DFT results

| Compound | Symmetry | Case | Theory | Remark | Volume [Å3/atom] | measured |
|---|---|---|---|---|---|---|
| IrPtPdSi3 | P4mm | at 20 GPa | PBEsol | - | 12.7 | - |
| Cd4N2Se | Cmcm, #63 | - | PET-OMat-S (machine-learned potential) | - | 17.8 | - |
| intermetallic MgLa2 | I4/mmm, #139 | P = 6 GPa | BEEF-vdW | - | 28.6 | - |
| intermetallic Pd2Ni | P-3m1, #164 | - | PBEsol | - | 13.4 | - |
| magnesium copper indium sulfide Mg2CuInS4 | I-42m, #121 | - | r2SCAN | - | 21.9 | - |
| zirconium titanium nitride ZrTi5N8 | Cmmm, #65 | - | OFR2 | - | 10.6 | - |
| La2GeCl2 | R-3m, #166 | (0001) in-plane biaxial strain of +2.4% | PET-MAD-S 1.6+D3(BJ) (machine-learned potential) | - | 30.6 | - |
| Hf2Zr2Se7Te | Cm, #8 | P = 6 GPa | r²SCAN+D3(BJ) | - | 23.0 | - |
| Ti2CN | P-3m1, #164 | - | LDA | - | 9.5 | - |
| intermetallic ScRh4Ga3 | R-3m, #166 | - | vdW-DF3-opt1 | - | 14.1 | - |
| Ga4NP2As | P3m1, #156 | P = 7.5 GPa | PBEsol | - | 17.2 | - |
| La2AgPtGa4Al8 | I4/mmm, #139 | - | r2SCAN | - | 19.2 | - |
| intermetallic FeTi2Ga2 | P4/mbm, #127 | (001) in-plane biaxial strain of +1.5% | r2SCAN | doubtful | 15.5 | - |
| Ge | C2/m | - | r2SCAN | - | 24.5 | Ge (Fd-3m): volume 22.63 Å³/atom (diffraction) |
| intermetallic Mg3VNi4 | R-3m, #166 | under uniaxial strain of -0.8% in the [11-20] direction | r2SCAN | - | 13.1 | - |
| intermetallic PtNiCu2Al6 | P3m1, #156 | (0001) in-plane biaxial strain of +1% | EAM (force field) | - | 16.1 | - |
| lithium rhenium hydride Li3ReH6 | Fm-3m, #225 | - | r2SCAN | - | 8.8 | - |
| Cd2HgMg2S4Se | C2 | C2 order with 61% unlike pairs | PBEsol | - | 19.7 | - |
| intermetallic V2WCr2 | R-3m, #166 | - | PET-OMat-S (machine-learned potential) | - | 13.2 | - |
| C2H12F6N6Ti | C2/m, #12 | (001) in-plane biaxial strain of +1.2% | SevenNet-0+D3(BJ) (machine-learned potential) | - | 9.9 | - |
| Na2ScRuO6 | I4/mmm | - | PBEsol | - | 12.0 | - |
| copper molybdenum fluoride CuMoF6 | R-3, #148 | - | PBEsol | - | 13.2 | - |
| intermetallic Co3PtCu | R3m, #160 | P = 10 GPa | PBEsol | - | 11.4 | - |
| Ge2STe | R3m, #160 | (0001) in-plane biaxial strain of -1.5% | optB88-vdW | - | 25.5 | - |